First-principles data

compound	symmetry	theory	formation energy from the elements [eV/atom]	experiment
C28H22Cl2N4O8Re2	P-1	r2SCAN+rVV10	-0.30	-
Cu7As	Pmmn, No. 59	r2SCAN+rVV10	0.04	-
Sr2IrSbN	P4/mmm, No. 123	r2SCAN+rVV10	-0.83	-
Ti2MnPt	P4/mmm, No. 123	r2SCAN	-0.61	-
CdIn2I2Cl2	C2/m, No. 12	r2SCAN+rVV10	-0.87	-
Ag4SeF2	Fdd2, No. 43	r2SCAN	-0.73	-
K3As2Br9	P-3m1, No. 164	r2SCAN+rVV10	-1.13	-
CaAg4In4	I4/m, No. 87	r2SCAN	-0.13	-
Ru3AuAl4	Pmmm	r2SCAN	-0.72	-
LaCo2SbAs	P4/nmm, No. 129	r2SCAN	-0.64	-
Co3Pt	C2/m	r2SCAN	-0.03	-
Pd3As2S8	P-3m1, No. 164	r2SCAN+rVV10	-0.21	-
Li5AtCl4	P3m1, No. 156	r2SCAN	-1.85	-
Cu5Ag2	C2/m, No. 12	r2SCAN	0.09	-
Rb4CdBr6	R-3c, No. 167	r2SCAN+rVV10	-1.76	formation enthalpy = -1920 kJ/mol (by solution calorimetry)
PdF3 (palladium trifluoride)	R-3c, No. 167	r2SCAN	-1.46	PdF3 (R-3): formation enthalpy = -482 kJ/mol